First-principles data

Crystal, Symmetry, System, experiment, Theory, Remark, Result
VAl intermetallic, "Cmcm, #63", -, -, RPA@r²SCAN, -, formation energy -0.17 eV/atom
TiNiCuAl intermetallic, "F-43m, #216", +0.5% biaxial strain in the (001) plane, -, DFT-PBEsol, without LO-TO splitting, highest zone-center phonon frequency 316 cm-1
HfGaAl intermetallic, "Imma, #74", -, -, DFT-PBEsol, -, volume 16.5 Å³/atom
Ba2LaRuO6 (barium lanthanum ruthenium oxide), "R-3, #148", -1% uniaxial strain along [11-20], unstrained Ba2LaRuO6 (P-1): volume 15.59 Å³/atom (diffraction), DFT-PBEsol, not the ground state, volume 15.3 Å³/atom